Computed values

## WPtSi (No. 38)
revPBE results
calculated band gap: 0.0 eV

## Ni2AsBr (No. 187), under 15 GPa pressure
MACE-MPA-0 (machine-learned potential) results
remark: doubtful: it relaxed to a cell whose proportions differ from the given one's by over 8%
atomic volume: 15 Å³ per atom

## wurtzite CuCl, (0001) in-plane biaxial strain of +3%
DFT (PBE) results
E_strained − E_unstrained: 5.979 meV/atom
avg. in-plane stress (+ = tension): 1.990 GPa

## rutile MnF2 (P42/mnm)
DFT (PBEsol) results
calculated band gap: 1.9 eV
experimental value: band gap 9.0 eV (rutile)

## YSc3AlN5 (No. 160)
DFT (PBE) results
stiffness matrix element C44: 127.5 GPa
ν (Hill average): 0.228
longitudinal acoustic velocity (polycrystalline average): 8.876 km/s
v_t (polycrystal): 5.267 km/s
Debye temperature from elastic wave velocities: 768.9 K

## Sn3SiS8 (No. 164), using the Sn3SiSe8 cell parameters
LDA (VWN) results
calculated minimum direct energy gap: 0.521 eV

## B4 MgO, uniaxial strain ε = -0.8% along [11-20]
MACE-MPA-0 (machine-learned potential) results
E_strained − E_unstrained: 0.336 meV/atom
uniaxial tensile stress (negative in compression): -1.114 GPa

## InGaSSe (No. 156)
DFT-LDA results
remark: doubtful: it includes the strain energy of another functional's geometry
enthalpy of formation: -0.5 eV per atom

## SrSi2Ge (P4/mmm), at 0.5 GPa
PET-OMat-S (machine-learned potential) results
atomic volume: 21 Å³ per atom

## ScIrSi3 (No. 107)
SevenNet-0 (machine-learned potential) results
enthalpy of formation: -0.7 eV per atom

## K3RbCr2O8 (No. 164)
DFT (PBE) results
remark: doubtful
enthalpy of formation: -2.0 eV per atom

## rock-salt VO (Fm-3m), -1.5% biaxial strain in the (110) plane
DFT-LDA results
D(E) averaged from about 0.4 eV below to about 0.4 eV above E_F: 0.816 states/eV per atom
largest single-site spin moment (m_max): 1.365 μ_B

## CsPbI3 (Pm-3m)
BLYP results
modulus of rigidity (Hill average): 5.51 GPa
E_Hill: 14.34 GPa
stiffness matrix element C11: 26.51 GPa
stiffness matrix element C12: 4.84 GPa
stiffness matrix element C44: 3.38 GPa

## Ru2WVO8 (No. 65), using the Hf2WVO8 cell parameters
optB88-vdW results
magnetic moment: 0.0 Bohr magnetons per atom

## Mo4S7Se (No. 6)
PBE+D3(BJ) results
cell parameter a: 5.477 Å
cell length b: 3.164 Å
length of lattice vector c: 12.17 Å
volumetric mass density: 5.410 g/cm³
mean NN distance: 2.408 Å
β (conventional cell): 90.02 °

## BaPCl (I4mm)
PET-OMat-S (machine-learned potential) results
remark: without LO-TO splitting
highest optical phonon frequency at Γ: 348 cm⁻¹

## PbSiP2 (No. 156)
HSE06 hybrid DFT results
calculated minimum direct energy gap: 1.700 eV

## LaYGa2O6 (No. 121)
SevenNet-l3i5 (machine-learned potential) results
enthalpy of formation: -2.6 eV per atom

## Ba2ZrPbO6 (No. 123)
DFT (PBE) results
cell parameter a: 6.033 Å
length of lattice vector c: 4.288 Å
volumetric mass density: 7.119 g/cm³
mean NN distance: 2.289 Å

## LuGaO3 (No. 12)
MACE-MPA-0 (machine-learned potential) results
enthalpy of formation: -2.9 eV per atom

## CoFe (No. 187)
DFT (PBE) results
atomic volume: 10 Å³ per atom
experimental value: CoFe (Pm-3m): volume 11.66 Å³/atom (diffraction)

## CrFeP2O8 (No. 11)
r2SCAN meta-GGA results
magnetic moment: 0.2 Bohr magnetons per atom

## YCoGe5 (No. 123)
r2SCAN meta-GGA results
remark: doubtful: it includes the strain energy of another functional's geometry
enthalpy of formation: -0.2 eV per atom

## InAl5P6 (No. 8)
PET-OMat-S (machine-learned potential) results
remark: without LO-TO splitting
highest optical phonon frequency at Γ: 437 cm⁻¹